First-principles data

At the TM level, Mo2Ge in P-31m shows a volume of 18.2 Å³/atom.
According to HSE, MgZr3 in I4/mmm (biaxial ε∥ = +0.75%, (001) plane) has a mean Fermi velocity of 2.729 10⁵ m/s, an energy relative to the unstrained cell of 1.164 meV/atom and a mean in-plane stress, positive in tension of 1.116 GPa.
According to HSE, AgSc3As2Se2 in P-4m2 has a calculated band gap of 1.94 eV.
According to revTPSS, gallium tantalate in Cmmm has a hole mass (harmonic mean over directions) of 1.727 m_e.
According to GGA-PBEsol, delta-AuSn in P6_3/mmc has a density of states within about 0.2 eV of the Fermi level of 0.321 states/eV per atom, a mean Fermi velocity of 11.41 10⁵ m/s, a Drude plasma energy (mean over directions) of 7.335 eV, a Drude plasma energy (in the basal plane) of 7.557 eV, a Drude plasma energy (along c) of 6.869 eV and a resistivity times mean free path, ρλ (mean over directions) of 11.00 10⁻¹⁶ Ω m².
According to rVV10, α-nitrogen in Pa-3 has a calculated smallest direct gap of 7.039 eV. Experiment gives N2 (Pa-3) an optical gap of 8.5 eV (film, 6 K, VUV absorption).
At the GGA-PBEsol level, BaCu2HfS4 in I222 (uniaxial [100] strain of -1.2%) shows a volume of 22.6 Å³/atom.
According to HISS, Be3ZnSe3Te in Pm has a calculated smallest direct gap of 3.162 eV and a hole mass (harmonic mean over directions) of 0.348 m_e.
At the r²SCAN level, zirconium disulfide in P2_1/m shows a lowest optical phonon at the zone centre (negative if imaginary) of 112.1 cm⁻¹, a mean lattice thermal conductivity at 300 K of 9.476 W/(m K) and a mean lattice thermal conductivity at 300 K with a single isotope of each element of 9.702 W/(m K). Measurements on ZrS2 (P-3m1) find a thermal conductivity of 2.22 W/(m K).
At the HSE level, HfTiSn2C4 in P3m1 (biaxial ε∥ = -2%, (11-20) plane) shows a calculated band gap of 1.78 eV.
At the r²SCAN level, rock-salt strontium oxide in Fm-3m shows a lattice constant a of 5.169 Å, a density of 4.982 g/cm³, a mean distance to the nearest neighbour of 2.585 Å, a shortest distance from O to its first shell of neighbours of 2.585 Å and a longest distance from O to its first shell of neighbours of 2.585 Å. As measured, it has a = 5.16 Å (rocksalt, 298 K) and a density of 4.9 g/cm³.
According to r2SCAN+D3(BJ), vanadium disulfide in R-3m has a volume of 17.8 Å³/atom.
According to WC, AuAl in P4/nmm has a volume of 16.8 Å³/atom.
According to PBEsol+SOC, white tin (tin) (biaxial ε∥ = +2.4%, (100) plane) has a density of states within about 0.2 eV of the Fermi level of 0.493 states/eV per atom and a mean Fermi velocity of 12.10 10⁵ m/s.
At the QSGW level, BeZn2Te3 in P3m1 (at 1 gigapascals) shows a calculated smallest direct gap of 3.564 eV.
At the GGA-PBEsol level, Sr2Zn2Al in Immm shows an energy of formation of -0.22 eV/atom.
At the MACE-MPA-0 (machine-learned potential) level, MgAuCuGa in F-43m shows an energy of formation of -0.26 eV/atom.
According to optPBE-vdW, Y2LiSb4 in P-4m2 (lattice fixed to that of Y2ZnSb4) has a calculated band gap of 0.00 eV.
At the MACE-MPA-0 (machine-learned potential) level, Sc2InSe in R3m shows a shear modulus (Hill average) of 30.45 GPa, a Young's modulus (Hill average) of 78.21 GPa, an elastic constant C11 of 90.28 GPa, an elastic constant C12 of 41.14 GPa, an elastic constant C13 of 45.80 GPa and an elastic constant C33 of 98.20 GPa.
At the GGA-PBEsol level, AgBiOSe in P4/nmm (biaxial ε∥ = -1.5%, (110) plane) shows a volume of 18.1 Å³/atom.
At the DFT-LDA level, HfZrZnIn in I4/mmm (remark: doubtful: it includes the strain energy of another functional's geometry) shows an energy of mixing from Zr2ZnIn and Hf2ZnIn in the P4/mmm structure of -2.771 meV/atom.
At the GFN1-xTB (tight binding) level, In4NP2As in Cm shows a volume of 24.2 Å³/atom.
At the MACE-MPA-0 (machine-learned potential) level, Sr4Au4BiSb3 in P-43m shows a transverse speed of sound in a polycrystal of 1.144 km/s and an elastic Debye temperature of 124.4 K.
At the PET-OMAD-S (machine-learned potential) level, magnesium molybdate in Cmcm shows a bulk modulus of 58 GPa.